Simulation summary

Formula & Symmetry & System & Functional & Remark & Result & measured \\
\hline
ThOTe & P4/nmm & on the r2SCAN structure & HISS & it relaxed far from the starting structure & calculated min. direct gap 1.74 eV & optical gap = 1.45 eV (at an unstated temperature, by optical absorption, on a single crystal) \\
hexagonal cadmium sulphide & - & - & r²SCAN+rVV10 & - & lattice constant a 4.146 Å; c-axis lattice parameter 6.731 Å & a = 4.137 Å (hexagonal) \\
lithium perchlorate (LiClO4) & Pnma, no. 62 & - & rVV10 & - & lattice constant a 8.691 Å; lattice constant b 6.748 Å; c-axis lattice parameter 4.823 Å & a = 8.657, b = 6.913, c = 4.832 Å (diffraction, on the paper's own axes) \\
orthorhombic calcium chloride & Pnnm, no. 58 & - & GGA-PBEsol & - & calculated band gap 5.38 eV & band gap = 10.5 eV (single crystal, XPS and quantum yield) \\